According to r2SCAN, InN (Pbca) has a volume per atom of 16 Å^3/atom. When InN (P63mc) is measured, the volume is 15.39 Å³/atom (diffraction).
At the r2SCAN level, P2PtSi2 (C2/c, monoclinic) shows a density ρ of 6.08 g/cm^3, a decomposition energy (negative if stable) of 155 meV per atom, an E_coh per atom of 4.73 eV atom⁻¹ and an electronic DOS g(EF) of 0.02 per eV per atom.
According to r2SCAN, AsIn2Te (R-3m, rhombohedral) has a volume per atom of 26 Å^3/atom.
According to r2SCAN, the (100) surface of CoNiBe2 (I4/mmm) (no spin) has a WF of 5.0 eV.
At the r2SCAN+U level, Mg7O8V (Fm-3m, cubic) shows a ΔHf of -2.9 eV atom⁻¹.
At the PET-MAD level, MoSi2 (molybdenum disilicide) (P6222, hexagonal) (temperature: 1600) shows a CTE anisotropy Δα (max − min over a, b and c) between 300 K and 1600 K, from MD using a universal MLIP of 4.2 ×10⁻⁶ K⁻¹.
According to Boltzmann equation in r2SCAN, O4SbSc (Pnc2, orthorhombic) has a ratio of coherence conductivity κc to total lattice thermal conductivity κL at 300 K (BTE with the r2SCAN functional) of 1.58 %, a ratio of maximum to minimum directional lattice thermal conductivity at 300 K from the Boltzmann transport equation with the r2SCAN functional of 1.11, a lowest principal lattice thermal conductivity at 300 K from the phonon Boltzmann equation with r2SCAN force constants of 17.66 W/(m·K), a mean relative phonon linewidth at 300 K (BTE, r2SCAN) of 0.93 % and a BTE-calculated mean phonon thermal conductivity κph at 300 K using the r²SCAN functional of 18.82 W/(m·K).
At the r2SCAN level, N3Y2Zr (10-12) (P-3m1, trigonal) shows a surface energy γ of 1.3 J m-2.
At the r2SCAN+U level, crednerite CuMnO2 shows a volume per atom of 12 Å^3/atom. Measurements on CuMnO2 (C2/m) find a volume of 11.38 Å³/atom (diffraction).
At the rev-vdW-DF2 level, As4In2SnZn (I-4, tetragonal) shows a volume per atom of 27 Å^3/atom.
At the r2SCAN level, C6HfN3Sc6Ta2 (P-31m, trigonal) shows a net spin moment of 0.0 μB/atom.
At the r2SCAN level, the (10-17) surface of Ca3Mg2O2N2 (R-3m) shows a surface energy γ of 0.9 J m-2.
At the r2SCAN level, KNa3Si8 (P6/mmm) shows a variation of reflectance R with polarisation at 633 nm of 40 points and a redness minus yellowness (a* − b*) of 32.
At the r2SCAN+U level, Cr2O16RbTlV6 (P1, triclinic) (remark: the magnetic order is undecided) shows a net spin moment of 0.5 μB/atom.
According to r2SCAN, As2Lu3Se (Immm, orthorhombic) has a density ρ of 9.23 g/cm^3, a decomposition energy (negative if stable) of -7 meV per atom, an E_coh per atom of 5.34 eV atom⁻¹ and an electronic DOS g(EF) of 0.24 per eV per atom.
According to PBEsol, the (108) surface of Os4AlSi3 (P4/mmm) has a surface energy γ of 2.3 J m-2.
At the r2SCAN level, Li3Nb4O12 (P1, triclinic) shows a density ρ of 4.51 g/cm^3, a decomposition energy (negative if stable) of 87 meV per atom and an E_coh per atom of 6.06 eV atom⁻¹.
At the Meep, on r2SCAN level, InSnTa8 (R-3m, rhombohedral) shows a photomask dense-line image contrast of 92.0 % and a best focus (BF) difference between two pitches on the photomask of 9.4 nm.
At the r2SCAN+rVV10 level, SbSc2Te (10-14) (R-3m, rhombohedral) shows a WF of 3.5 eV.
At the r2SCAN level, AlCo8Fe3Mn4 (Pm-3m, cubic) shows a ΔHf of -0.2 eV atom⁻¹.
At the Boltzmann equation in PET-MAD, on a structure that the potential relaxed and DFT didn't level, Bi2CaMg4Sn (R-3m, rhombohedral) (temperature: 300) shows a coherence fraction κC/κL at 300 K (MLIP, BTE) of 2.47 %, a Γ_4ph/Γ_total of heat-carrying modes (300 K, BTE, ML potential) of 9.5 %, a Λ at κ_cum/κL = 0.5 (MLP-based phonon BTE, 300 K) of 47.9 nm, an a-axis lattice thermal conductivity at 300 K (BTE, machine-learned potential) of 4.35 W/(m·K), a lattice thermal conductivity along the b axis at 300 K from the Boltzmann transport equation with a machine-learning potential of 4.35 W/(m·K) and a κL along c at 300 K (MLIP-BTE) of 3.15 W/(m·K).
According to r2SCAN, MoTi2Zn (Fm-3m, cubic) (spin-orbit: if heavy) has an Allen-Dynes logarithmic average frequency ωln (r2SCAN, any SOC correction included) of 19.1 meV, a clean-limit London penetration depth (r2SCAN, with any spin-orbit correction) of 61 nm, a clean-limit coherence length (r2SCAN, with any SOC correction) of 30 nm, a spread of the SC gap Δ(k) over the FS (r2SCAN, incl. any SOC correction) of 29 %, a λ × mean-squared phonon energy from r2SCAN (SOC correction included, if any) of 399 meV² and a clean-limit depairing current density of 90 MA/cm².
At the HSE06 level, HgMg2Te3 (P31, trigonal) shows a calculated smallest direct gap of 1.96 eV.
According to r2SCAN, C2ScZr (R-3m, rhombohedral) has a shear modulus μ of 121 GPa and a tensile modulus of 299 GPa.